Formula & Symmetry & Case & Method & Result & lab value \\
\hline
ScPb2NbO6 & Pmm2 & -2% biaxial strain in the (010) plane & MACE-MPA-0 (machine-learned potential) & average volume per atom 14.1 Å³ per atom & - \\
Hf3ZrO8 & P-4m2 & - & PBE0@PBE & theoretical minimum direct energy gap 7.131 eV & - \\
Ga2AlP3 & P3m1 & +2.4% uniaxial strain along [1-100] & PET-OMat-S (machine-learned potential) & average volume per atom 21.1 Å³ per atom & - \\
Si2CGe & P3m1, No. 156 & - & GGA-PBE & lattice parameter a 3.470 Å; lattice parameter c 5.977 Å; calculated density 3.751 g/cm³; ⟨d_NN⟩ 2.054 Å & - \\
MgZnO2 & Pm, No. 6 & -1.5% (001) biaxial strain & GGA-PBE & lattice parameter a 5.154 Å; b 3.253 Å; lattice parameter c 11.54 Å; calculated density 4.176 g/cm³; ⟨d_NN⟩ 1.982 Å; min. Mg–1NN distance 1.969 Å & - \\
ZrO2 & P42/nmc & - & SevenNet-l3i5 (machine-learned potential) & average volume per atom 11.7 Å³ per atom & volume 11.13 Å³/atom (diffraction) \\
zinc blende BP & - & - & HSE06@PBE & theoretical band gap 1.96 eV & band gap 2.0 eV (adamantine, 300 K) \\
InGa4As5 & R3m, No. 160 & +0.8% [1-100] uniaxial strain & PET-OMat-S (machine-learned potential) & strain energy E_s 0.443 meV/atom; uniaxial stress (tension positive) 0.699 GPa & - \\